First-principles data

AgNbO3 (silver niobate) [R-3c, rhombohedral]; DFT (PBEsol); formation energy per atom: -1.42 eV atom⁻¹
CsICl2 (cesium dichloroiodide) [R-3m, rhombohedral]; DFT-LDA; formation energy per atom: -1.44 eV atom⁻¹ [experimental value: formation enthalpy = -511 kJ/mol (powder, reaction calorimetry with aqueous silver nitrate)]
BiSbTe3 [R3m, rhombohedral], 2D sheet, 1 ML; PET-MAD-S 1.6+D3(BJ) (machine-learned potential); formation energy per atom: -0.15 eV atom⁻¹
Sb2SeTe2 [P21/m]; DFT (PBE); formation energy per atom: -0.16 eV atom⁻¹
α-titanium trichloride; DFT-LDA (remark: doubtful: it includes the strain energy of another functional's geometry); formation energy per atom: -1.82 eV atom⁻¹ [experimental value: formation enthalpy = -172.5 kcal/mol (BiI3 type, 298 K)]
Nb2Se8I [I422]; DFT (PBE) (remark: doubtful: it includes the strain energy of another functional's geometry); formation energy per atom: -0.58 eV atom⁻¹
VCoSi [F-43m]; optB86b-vdW (remark: doubtful: it includes the strain energy of another functional's geometry); formation energy per atom: -0.56 eV atom⁻¹
SnGeCSi9 [Cm, monoclinic]; r2SCAN+rVV10 (remark: doubtful: it includes the strain energy of another functional's geometry); formation energy per atom: 0.23 eV atom⁻¹
In6Ga2Se5S3 [P3m1, trigonal]; LAK (remark: doubtful: it includes the strain energy of another functional's geometry); formation energy per atom: -0.73 eV atom⁻¹
CdHg5S5Se [P3m1, trigonal]; DFT (PBEsol) (remark: doubtful); formation energy per atom: -0.25 eV atom⁻¹
Co3Ge2 [P-6m2, hexagonal]; DFT (PBE) (remark: doubtful: it includes the strain energy of another functional's geometry); formation energy per atom: -0.10 eV atom⁻¹
ordered CoGa0.5Al0.5 [P4/mmm, tetragonal]; DFT-LDA (remark: doubtful: it includes the strain energy of another functional's geometry); formation energy per atom: -0.51 eV atom⁻¹
Li2BiNbO6 [R3, rhombohedral]; MACE-MPA-0 (machine-learned potential); formation energy per atom: -1.98 eV atom⁻¹
Sr2TiNbO6 [P4/mmm, tetragonal]; MACE-MPA-0 (machine-learned potential); formation energy per atom: -3.11 eV atom⁻¹
Al2AsBi [R3m, rhombohedral]; DFT-LDA; formation energy per atom: -0.13 eV atom⁻¹
LiCl (lithium chloride) [P63mc, hexagonal]; MACE-MPA-0 (machine-learned potential); formation energy per atom: -1.93 eV atom⁻¹ [experimental value: LiCl (Fm-3m): formation enthalpy = -408.3 kJ/mol (at 298 K)]
ordered Cd0.4Zn0.6O [Cm, monoclinic]; DFT (PBEsol); formation energy per atom: -1.28 eV atom⁻¹
La2CdSi [Amm2]; DFT (PBE); formation energy per atom: -0.46 eV atom⁻¹
SiGe7 [P-43m]; WC (remark: doubtful: it includes the strain energy of another functional's geometry); formation energy per atom: 0.01 eV atom⁻¹
W2Mo2Te5Se3, 2D sheet; DFT (PBE) (remark: doubtful: it includes the strain energy of another functional's geometry); formation energy per atom: -0.29 eV atom⁻¹
CdMg3ZnO5 [Cm, monoclinic]; SevenNet-0 (machine-learned potential); formation energy per atom: -2.08 eV atom⁻¹
NaLaO2 (sodium lanthanum oxide) [R-3m, rhombohedral]; DFT (PBEsol); formation energy per atom: -2.65 eV atom⁻¹
Al2Si2O7 [C2/c, monoclinic]; DFT (PBE) (remark: doubtful: it includes the strain energy of another functional's geometry); formation energy per atom: -2.84 eV atom⁻¹ [experimental value: Al2Si2O7 (metakaolinite): formation enthalpy = -3341 kJ/mol (298 K)]
Bi2Sb4Te9 [C2/m, monoclinic], 2D sheet, 1 ML; DFT-LDA (remark: doubtful: it includes the strain energy of another functional's geometry); formation energy per atom: -0.09 eV atom⁻¹
YLuO3 [C2/m, monoclinic]; DFT (PBEsol); formation energy per atom: -3.57 eV atom⁻¹
Li2AgP [P63/mmc, hexagonal]; DFT (PBEsol); formation energy per atom: -0.51 eV atom⁻¹
Fe2InSb [P21]; DFT (PBE) (remark: doubtful: it includes the strain energy of another functional's geometry); formation energy per atom: 0.28 eV atom⁻¹
orthorhombic iron tetraboride; DFT-LDA (remark: doubtful: it includes the strain energy of another functional's geometry); formation energy per atom: -0.24 eV atom⁻¹
Sb2Se3 (antimony selenide) [Pnma, orthorhombic]; vdW-DF-cx (remark: doubtful: it includes the strain energy of another functional's geometry); formation energy per atom: -0.28 eV atom⁻¹ [experimental value: formation enthalpy = -128.7 kJ/mol (298.15 K, weighted average of two determinations, calorimetry)]
ordered In0.75Ga0.25Se [Pm, monoclinic], 2D sheet, 1 ML; r2SCAN+D4 (remark: doubtful: it includes the strain energy of another functional's geometry); formation energy per atom: -0.61 eV atom⁻¹
Zr4CN3 [Cmmm]; r2SCAN meta-GGA; formation energy per atom: -1.76 eV atom⁻¹
Sb2Te3 [R-3m], sheet, 1 layer; DFT-LDA (remark: doubtful: it includes the strain energy of another functional's geometry); formation energy per atom: -0.05 eV atom⁻¹